crystal & space group & case & functional & remark & result & measured \\
\hline
NaSbV4O12 & P-1 & +3% biaxial strain in the (001) plane, other dimensions held & r²SCAN & doubtful & hole conductivity effective mass (directional harmonic mean) 5.377 mₑ & - \\
Mg$_{2}$Pb$_{4}$Se$_{5}$Te & P$\bar{3}$m1, #164 & on the lattice of Pb4Cd2Se5Te & PET-OMat-S (machine-learned potential) & - & elastic stiffness c44 29.14 GPa; Hill-averaged Poisson ratio 0.277; aggregate compressional wave velocity V$_{P}$ 3.247 km s⁻¹; isotropic aggregate V$_{S}$ 1.805 km s⁻¹; θ$_{D}$ from the mean sound velocity 195.4 K & - \\
Ba2LuWO6 & P4/mmm & +1% uniaxial strain along [100] & GGA-PBEsol & - & average DOS within approximately ±0.2 eV of the Fermi level 0.276 states/eV per atom; strain-induced change in total energy 1.034 meV/atom; tension-positive uniaxial stress 2.575 GPa & - \\
Nb2RuTi3 & P63/mmc & - & HSE & - & lowest optical phonon frequency at Γ (imaginary shown as negative) 124.0 cm⁻¹ & - \\
tetragonal TlInTe2 & I4/mcm & -3% biaxial strain in the (100) plane & HSE06@PBE & - & theoretical minimum direct band gap 0.980 eV & - \\
Cu$_{3}$AsSeS$_{3}$ & Aem2, #39 & - & HSE & doubtful: it includes the strain energy of another functional's geometry & configurational energy (Cm ordering taken as zero) 0.789 meV/atom & - \\
RhIn3 & Cmcm & - & GGA-PBEsol & - & theoretical energy band gap 0.00 eV & - \\
BaCaAg2As2 & P-3m1 & - & GW (G₀W₀@HSE06) & - & theoretical energy band gap 0.50 eV & - \\
IrY$_{3}$ & Cmcm, #63 & at 6 GPa & SG4 & - & theoretical energy band gap 0.00 eV & IrY3 (Pnma) at ambient pressure: band gap = 0 eV (metallic, no gap) \\
TaNbV2Se6 & R3 & - & v2-sregTM & - & magnetic moment per atom 0.34 μ_B/atom & - \\
Co2AgSb4 & R-3m & - & PET-OMat-S (machine-learned potential) & - & heat of formation -0.02 eV/atom & - \\
Cd$_{4}$OTe$_{3}$ & P3m1, #156 & - & SevenNet-0 (machine-learned potential) & - & lowest optical phonon frequency at Γ (imaginary shown as negative) -87.98 cm⁻¹ & - \\